With SOGGA11, we obtain for HgCd$_{3}$STe$_{3}$ (space group #156) (uniaxial strain ε = -1.5% along [11$\bar{2}$0]) an energy relative to the unstrained cell of 1.112 meV/atom and a uniaxial stress, positive in tension of -0.542 GPa.

Calculations on intermetallic PdAl$_{2}$ (space group #225) (applied [110]–[001] shear of +4.5%) with HSE12 yield a lowest optical phonon at the zone centre (negative if imaginary) of 228.8 cm⁻¹.

With mBEEF, we obtain for V2CPb (space group P63/mmc) (on the lattice of V2CSn) a density of states within about 0.2 eV of the Fermi level of 0.641 states/eV per atom.

When Ga2Al3N5 (alloy, P63mc) is measured, the band gap is 5.0 eV (film, 10 K, band-edge photoluminescence peak). Calculations on Ga2Al3N5 (space group Imm2) (at 5 GPa) with M06-SX yield a calculated band gap of 4.8 eV.